EAM (force field) predicts that 4H-Ag [P63/mmc] has a volume of 17.2 Å³ per atom. Experimentally, it has a volume of 18.04 Å³/atom (diffraction).

DFT-PBE gives Pb₂HfTiO₆ [P4/mmm, tetragonal] (remark: doubtful: it includes the strain energy of another functional's geometry) a formation energy of -2.46 eV per atom.

DFT-PBEsol gives wurtzite GaN a shear modulus (Hill average) of 108.2 GPa, a Young's modulus (Hill average) of 272.6 GPa, an elastic constant C11 of 346.2 GPa, an elastic constant C12 of 127.5 GPa and an elastic constant C13 of 91.79 GPa. Measurements on GaN (P63mc) find a shear modulus of 123 GPa (isotropic average of measured elastic constants), a Young's modulus of 294 GPa, a C11 of 390 GPa (298 K), a C12 of 145 GPa (wurtzite) and a C13 of 106 GPa (wurtzite).

DFT (LDA) gives a 2D form of CdI₂ (-1% in-plane biaxial strain) an energy relative to the unstrained cell of 1.317 meV/atom and a mean in-plane stress, positive in tension of -0.426 N/m.